When monoclinic Pb3Te2Br2 [C2/m] ((001)-plane biaxial strain: -0.75%) is calculated with DFT-r2SCAN, the optical absorption threshold at 10 per micron is 2.049 eV, the optical reflectivity at a wavelength of 589 nm is 39.52 %, the refractive index at 589 nm is 4.308, the imaginary part of the refractive index at 589 nm is 0.562, the refractive index at 193 nm is 0.908 and the imaginary part of the refractive index at 193 nm is 1.219.

We ran r2SCAN+D4 on monoclinic C6H8N2O2 [P21/c] ((001)-plane biaxial strain: +1.2%) and found that its computed band-gap energy is 2.41 eV.

When rhombohedral MoCs3O3F3 [R3] is calculated with AM05, the m_e* is 2.68 m_e.

When tetragonal Zn2CoFeHf8 [I4/mmm] is calculated with DFT-HSE06, the computed band-gap energy is 0.00 eV.

We ran DFT-r2SCAN on orthorhombic In2Fe3B2 [Cmmm] (spin polarization neglected) and found that its electronic DOS in a window of about ±0.4 eV centered on the Fermi energy is 1.054 states/eV per atom.

We ran DFT-PBEsol on PbBi2O6 [P-31m] and found that its polycrystalline shear modulus in the Voigt-Reuss-Hill approximation is 35.75 GPa, its Young's modulus (Voigt–Reuss–Hill average) is 93.92 GPa, its C11 is 176.3 GPa, its C12 is 97.04 GPa and its C13 is 55.27 GPa.

We ran DFT-HSE06 on hexagonal YTeF [P63/mmc] and found that its computed band-gap energy is 1.17 eV.

We ran HSEsol on AgAu7CuSn2 [Cm] (-2.25% uniaxial strain along [100]) and found that its electronic DOS in a window of about ±0.4 eV centered on the Fermi energy is 0.267 states/eV per atom.

We ran DFT-PBEsol on VGa2 [P6222] (remark: without LO-TO splitting) and found that its highest optical phonon frequency at Γ is 296 cm⁻¹.

We ran r2SCAN+D3(BJ) on monoclinic Cu2SiSe3 [Cc] ((010)-plane biaxial strain: -1.6%) and found that its computed band-gap energy is 0.81 eV.

We ran PBEsol+SOC on hexagonal TaTi5 [P-62m] (ε_[0001] = -1.2%, uniaxial) and found that its cell volume per atom is 16.9 Å³ per atom.

We ran rVV10 on Xe [Im-3m] and found that its cell volume per atom is 55.7 Å³ per atom.

We ran DFT-PBEsol on tetragonal GaHgIr2 [P42/mmc] and found that its electronic DOS in a window of about ±0.4 eV centered on the Fermi energy is 0.479 states/eV per atom.

We ran DFT-r2SCAN on FeCo4Ni8 [C2/m] and found that its electronic DOS in a window of about ±0.4 eV centered on the Fermi energy is 0.886 states/eV per atom, its DOS spin polarization near E_F is -68.14 % and its maximum spin magnetic moment on a single atom is 3.026 μ_B.

When trigonal CdPb5S3Te3 [P3m1] is calculated with GW (G0W0@r2SCAN), the optical absorption threshold at 10 per micron is 1.669 eV, the optical reflectivity at a wavelength of 589 nm is 50.77 %, the refractive index at 589 nm is 5.545, the imaginary part of the refractive index at 589 nm is 1.489, the refractive index at 193 nm is 1.187 and the imaginary part of the refractive index at 193 nm is 1.577.

When cubic Rh2Eu [Fd-3m] (-3.6% (001) biaxial strain, out-of-plane dimension fixed) is calculated with PBEsol+U, the magnetization M is 2.20 μ_B/atom.

When Ba3V2O8 [R-3m] (-1% uniaxial strain along [1-100]) is calculated with DFT-PBEsol, the computed E_g (direct) is 3.894 eV. In experiments on unstrained Ba3V2O8 (R-3m), the band gap is 3.8 eV (powder, diffuse reflectance).

When tetragonal CuMgO2 [I4mm] is calculated with LDA (VWN), the electronic DOS in a window of about ±0.2 eV centered on the Fermi energy is 0.198 states/eV per atom and the avg. Fermi velocity v_F is 6.058 10⁵ m/s.

We ran DFT (LDA) on orthorhombic In3Ag [Pmmn] and found that its electronic DOS in a window of about ±0.2 eV centered on the Fermi energy is 0.383 states/eV per atom.

We ran DFT-PBEsol on monoclinic Ru5Nb4Ta [P2/m] (at 7.5 GPa) and found that its electronic DOS in a window of about ±0.2 eV centered on the Fermi energy is 0.651 states/eV per atom.

When triclinic C16H16N2S4 [P-1] is calculated with optB88-vdW, the m_e* is 4.08 m_e.

We ran DFT-PBEsol on rhombohedral Zn2Hg2MgSe5 [R3m] (same cell size and shape as CdHg2Zn2Se5) and found that its C44 is 15.18 GPa, its ν_H is 0.343, its longitudinal wave velocity of the polycrystalline aggregate is 3.492 km s⁻¹, its v_t (polycrystal) is 1.709 km s⁻¹ and its Debye temperature from elastic wave velocities is 192.8 K.

When Ti3VC2P2 [P-3m1] is calculated with DFT-HSE06, the computed band-gap energy is 0.00 eV.

We ran r2SCAN+D3(BJ) on orthorhombic S [C2221] (remark: doubtful: it relaxed to a cell whose proportions differ from the given one's by over 8%) and found that its computed band-gap energy is 1.84 eV. Experimentally, S (Fddd) has a band gap of 2.65 eV (direct).

We ran DFT-r2SCAN on rhombohedral OsV3Hf2 [R-3m] and found that its cell volume per atom is 16.1 Å³ per atom.

When NiSi [Pmmn] (+2.25% shear strain between [001] and [010]) is calculated with DFT-PBEsol, the optical reflectivity at a wavelength of 589 nm is 52.83 %, the refractive index at 589 nm is 3.429, the imaginary part of the refractive index at 589 nm is 3.076, the refractive index at 193 nm is 1.759 and the imaginary part of the refractive index at 193 nm is 2.744. As measured, NiSi (Pnma) has a refractive index of 5.343 (at 12398 nm, polycrystalline film).

We ran DFT-PBEsol on monoclinic SnLi2GeS4 [Cm] ((100)-plane biaxial strain: -1.5%) and found that its computed band-gap energy is 1.76 eV.

We ran DFT-r2SCAN on orthorhombic InSb [Pmna] (ε_[001] = -1.5%, uniaxial) and found that its electronic DOS in a window of about ±0.4 eV centered on the Fermi energy is 0.497 states/eV per atom and its uniaxial stress (tension positive) is -0.970 GPa.

We ran r2SCAN+D3(BJ) on monoclinic C14H8Se2 [P21/c] and found that its computed band-gap energy is 2.56 eV.

We ran MACE-MPA-0 (machine-learned potential) on Cu7AgIn [Imm2] and found that its E_f is 0.05 eV per atom.

We ran DFT-PBEsol on monoclinic Ti2WCr3C6 [C2/m] (ε_[010] = -3%, uniaxial) and found that its magnetization M is 0.16 μ_B/atom.

We ran WC on orthorhombic YGa2ScN4 [Pmm2] and found that its computed E_g (direct) is 1.911 eV.